Simulation summary

At the PBEsol level, orthorhombic Au2 Ba3 O1 Sr1 [Immm, #71] shows a volume of 30.7 Å³/atom. According to PBEsol, tetragonal Mg1 Pb4 S4 Se1 [I4/m, #87] has a volume of 24.7 Å³/atom. At the HSE06 level, SrPtO3 [R-3] shows a volume of 13.9 Å³/atom. At the GFN1-xTB (tight binding) level, orthorhombic Al2 As3 Ga2 P1 [Pmm2, #25] shows a volume of 22.5 Å³/atom. At the PBEsol level, SrPtZn [P4/nmm] shows a volume of 22.2 Å³/atom. In the lab, F2 H1 Na1 (R-3m) shows a volume of 11.98 Å³/atom (diffraction). According to HSE06, orthorhombic F2 H1 Na1 [Pnnm, #58] has a volume of 11.3 Å³/atom. At the HSE06 level, Pb4STeSe2 [P4/mmm] shows a volume of 30.1 Å³/atom. According to PBEsol, orthorhombic Ca2 Ge1 P2 [Cmc2_1, #36] has a volume of 21.8 Å³/atom. At the r²SCAN+D3(BJ) level, TiV [P4/nmm] shows a volume of 14.9 Å³/atom. At the PET-MAD-S 1.6 (machine-learned potential) level, Sr4Pt2Cd6Al7Ga [I-42m] shows a volume of 22.8 Å³/atom. According to HSE06, monoclinic Rb2 Sb1 Sc1 Te4 [P2/m, #10] has a volume of 35.8 Å³/atom. At the r2SCAN level, La2AsTe [P4/mmm] shows a volume of 32.0 Å³/atom. According to HSE06, Ti3NiPt3Bi4 [Cm] has a volume of 21.7 Å³/atom. According to EAM (force field), Zr4TiPt [Amm2] (remark: doubtful: it relaxed to a cell whose proportions differ from the given one's by over 8%) has a volume of 21.0 Å³/atom. At the r2SCAN level, La2CoPtGe4 [Amm2] shows a volume of 20.2 Å³/atom. At the PBEsol level, hexagonal Hf1 Pd1 Sb1 [P-62m, #189] shows a volume of 19.0 Å³/atom. According to PBEsol, monoclinic Ir1 O4 Sc1 [P2_1/c, #14] has a volume of 11.0 Å³/atom. At the HSE06+D3(BJ) level, HfZrSnS2Te3Se [Cm] shows a volume of 26.3 Å³/atom. According to PBEsol, rhombohedral As1 Hg1 P1 [R3m, #160] has a volume of 23.8 Å³/atom. According to PBEsol, monoclinic Cd6 S7 Se2 Te1 Zn4 [Pm, #6] has a volume of 24.0 Å³/atom. At the r2SCAN level, rhombohedral Cu1 La2 Ni1 O6 [R-3, #148] shows a volume of 11.3 Å³/atom. At the SevenNet-0 (machine-learned potential) level, cubic Cl6 Na1 Rb2 Y1 [Fm-3m, #225] shows a volume of 31.5 Å³/atom. According to LDA, tetragonal Ge1 O8 Si1 Sn2 [I-4m2, #119] has a volume of 10.8 Å³/atom. According to HSE06, Al8P5Bi3 [Pm] has a volume of 24.1 Å³/atom. According to PBEsol, monoclinic Co1 Nb1 Si2 Ti1 [C2/m, #12] has a volume of 13.7 Å³/atom. At the r²SCAN+rVV10 level, tetragonal Li1 Mn1 Pt2 Sn2 [P-4m2, #115] shows a volume of 19.6 Å³/atom. According to r2SCAN, monoclinic Hg8 S1 Se3 Te4 [C2, #5] has a volume of 32.0 Å³/atom. At the vdW-DF2 level, rhombohedral Al3 Bi1 Ga1 P3 [R3m, #160] shows a volume of 24.8 Å³/atom. At the SevenNet-0 (machine-learned potential) level, LaYNi2Ge4 [Amm2] shows a volume of 18.8 Å³/atom. According to SevenNet-l3i5+D3(BJ) (machine-learned potential), YGe2NbO6 [Amm2] has a volume of 15.6 Å³/atom. At the HSE06+D3 level, InRhBr6 [C2] shows a volume of 29.8 Å³/atom. In experiments on Tl3AsS3 (R3m), the volume is 26.41 Å³/atom (diffraction). According to PET-OMAD-S (machine-learned potential), ellisite (Tl3AsS3) [R3m, #160] has a volume of 25.5 Å³/atom.